[r2SCAN] orthorhombic Zn₃MgO₄ [Pmn2₁]: cell volume per atom = 11.8 Å³ per atom
[r2SCAN] cubic Rh₁₇Cr₁₂ [I4̄3m]: cell volume per atom = 13.4 Å³ per atom
[r2SCAN] orthorhombic ZrGeTe₃ [Pnma]: cell volume per atom = 33.6 Å³ per atom
[r2SCAN+rVV10] orthorhombic Ga₂SrSe₄ [Cccm]: cell volume per atom = 26.5 Å³ per atom
[r2SCAN] ScPd2Si [Pnma]: cell volume per atom = 16.0 Å³ per atom
[r2SCAN] monoclinic Bi₂Ba₂O₅ [P2₁/c]: cell volume per atom = 18.9 Å³ per atom
[r2SCAN] trigonal Zn₂CaAs₂ [P3̄m1]: cell volume per atom = 20.8 Å³ per atom; vs observed: volume 21.03 Å³/atom (diffraction)
[r2SCAN+rVV10] ZrS2 [R-3m]: cell volume per atom = 25.0 Å³ per atom
[HSE06] tetragonal Ti₂Ba₃O₇ [I4/mmm]: cell volume per atom = 14.1 Å³ per atom
[r2SCAN] orthorhombic RuVP [Pnma]: cell volume per atom = 13.2 Å³ per atom
[r2SCAN+rVV10] trigonal LaGeSbO₆ [P312]: cell volume per atom = 13.2 Å³ per atom
[r2SCAN+rVV10] orthorhombic BeCs₂F₄ [Pnma]: cell volume per atom = 18.5 Å³ per atom
[r2SCAN] monoclinic AlSrF₅ [P2₁/c]: cell volume per atom = 12.6 Å³ per atom; vs observed: volume 12.76 Å³/atom (295 K, diffraction)
[r2SCAN] pyrochlore Sn₂Lu₂O₇: cell volume per atom = 12.5 Å³ per atom
[PBEsol] orthorhombic Ir₃Sc₂Si₄ [Cmce]: cell volume per atom = 15.0 Å³ per atom
[r2SCAN+U] palmierite-type V₂Pb₃O₈, non-spin-polarized: cell volume per atom = 14.5 Å³ per atom; vs observed: V2Pb3O8 (R-3m): volume 16.27 Å³/atom (diffraction)